DFT results

Li2Mo3S4 in P1, no. 1; r2SCAN; bulk modulus 74 GPa
scheelite HfGeO4; HSE06; calculated band-gap energy 6.25 eV
LaHf3N4 in P63/mmc, (0001) surface; r2SCAN; surface energy γ 1.48 J/m²
YMnB4 in Pbam, no. 55; r2SCAN; largest atom-resolved magnetic moment 2.22 μB; saturation magnetization 0.00 T; Fermi-level spin polarization magnitude 0.00 %; energetic preference for ferromagnetism over the lowest-lying alternative ordering -18 meV per magnetic atom
LaNi in Cmcm, no. 63, (010)-oriented surface, no spin; r2SCAN; work function 2.32 eV
chalcopyrite CuGaSe2, (102)-oriented surface; r2SCAN+rVV10; surface energy γ 0.62 J/m²
AgAl(SO4)2 in C2/m, no. 12; r2SCAN+rVV10; density ρ 3.87 g/cc; energy above the lowest-energy combination of other phases 2 meV/atom; atomisation energy per atom 4.74 eV/atom
TiV2 in I4/mmm, no. 139; r2SCAN; shear modulus G 53 GPa; E-modulus 138 GPa
Ba4Y2Fe2O11 in Pmc21, no. 26; r2SCAN; magnetization M 0.00 Bohr magnetons per atom
LaCuAl3 in I4mm, no. 107; r2SCAN; density ρ 4.81 g/cc; energy above the lowest-energy combination of other phases -30 meV/atom; atomisation energy per atom 4.24 eV/atom; electronic density of states at the Fermi level N(EF) 0.27 per eV per atom
Rb2KMg3H9 in R-3m, no. 166; r2SCAN; atomic volume 14.8 Å3/atom
Ni2O(PO4) in I41/amd, no. 141; r2SCAN (remark: the magnetic order is undecided); largest atom-resolved magnetic moment 1.40 μB; saturation magnetization 0.00 T; Fermi-level spin polarization magnitude 0.00 %; energetic preference for ferromagnetism over the lowest-lying alternative ordering -6 meV per magnetic atom
MgCo in Fd-3m, no. 227; PBEsol, Reuss's bound at 300 K; PBEsol Reuss bulk modulus KR at 300 K 77.4 GPa
(H3O)I in R3m; r2SCAN+rVV10; atomic volume 16.0 Å3/atom
PbS in Pm-3m, no. 221; r2SCAN; calculated band-gap energy 0.00 eV; vs measured: PbS (phase not stated): band gap 0.41 eV (direct, bulk)
L10 CoNi in P4/mmm, no. 123; r2SCAN; magnetization M 1.29 Bohr magnetons per atom; vs measured: Co0.5Ni0.5 (alloy, Fm-3m): saturation moment per atom 1.14 μB
Al4SiC4 in Pnma, no. 62; r2SCAN+rVV10; density ρ 3.05 g/cc; energy above the lowest-energy combination of other phases 33 meV/atom; atomisation energy per atom 5.84 eV/atom; vs measured: Al4SiC4 (hexagonal, P63mc): density 3.03 g/cm³
Bi2O2Te in I4/mmm, no. 139; r2SCAN; density ρ 9.43 g/cc; energy above the lowest-energy combination of other phases -7 meV/atom; atomisation energy per atom 3.46 eV/atom
RbCuO2 in Cmcm; a learned potential, at 300 K with vibrations, on a structure that the potential relaxed and DFT didn't; volume at 300 K from a machine-learned potential including vibrational effects 19.37 Å3/atom; vs measured: volume 19.50 Å³/atom (diffraction)
VWC in P3m1, no. 156, double counting: fixed, bands: r2scan, kelvin: 600; r2SCAN+DMFT at 600 K with a fixed double counting, paramagnetic; DMFT bandgap Eg in the PM phase 0.0 eV; m*/m_band (DMFT) 1.10; DMFT persistent local moment 0.10 μB; equal-time local moment from DMFT 1.744 μB
Sr4V4O11 in C2/c, no. 15; HSE06; largest atom-resolved magnetic moment 1.48 μB; saturation magnetization 0.00 T; energetic preference for ferromagnetism over the lowest-lying alternative ordering -5 meV per magnetic atom
Cs2CuF6 in I4/mmm, no. 139; r2SCAN (remark: the magnetic order is undecided); magnetization M 0.11 Bohr magnetons per atom
BaMn2Ru4O11 in P63mc; r2SCAN; atomic volume 11.3 Å3/atom
PdCrO4 in Cmmm, no. 65; r2SCAN; density ρ 6.17 g/cc; energy above the lowest-energy combination of other phases 35 meV/atom; atomisation energy per atom 4.44 eV/atom
orthorhombic CaHfO3 in Pnma, no. 62, temperature: 300; Boltzmann equation in PET-MAD, on a structure that the potential relaxed and DFT didn't; average lattice thermal conductivity at 300 K from the Boltzmann transport equation with a machine-learned potential 5.14 W/(m·K); MLIP-BTE lattice thermal conductivity κL in the best-conducting direction at 300 K 5.98 W/(m·K); lattice thermal conductivity along the least conductive direction at 300 K (BTE, machine-learned potential) 4.22 W/(m·K); κph anisotropy ratio (max/min, 300 K, MLFF + BTE) 1.42; MLIP-BTE average κ_lat at 300 K with no isotope scattering 5.16 W/(m·K); average phonon broadening relative to mode frequency at 300 K from the BTE with a machine-learning force field 2.10 %
Ca2(O2)F2 in C2/m, no. 12; r2SCAN+rVV10; magnetization M 0.00 Bohr magnetons per atom
AgCu2PSe4 in I-42m; r2SCAN; atomic volume 21.8 Å3/atom
rhombohedral BiAlO3 in R3c, no. 161, (10-14)-oriented surface; r2SCAN+rVV10; surface energy γ 1.51 J/m²
ordered Sr0.5Ca0.5P in P-62m, no. 189; r2SCAN; bulk modulus 52 GPa
DyZn in Pm-3m, no. 221; r2SCAN; density ρ 8.48 g/cc; energy above the lowest-energy combination of other phases -24 meV/atom; electronic density of states at the Fermi level N(EF) 1.11 per eV per atom
Ag2MgSiSe3S in P1, no. 1; r2SCAN; atomic volume 24.2 Å3/atom
GdV2O4 in I41/amd; HSE06; calculated band-gap energy 1.56 eV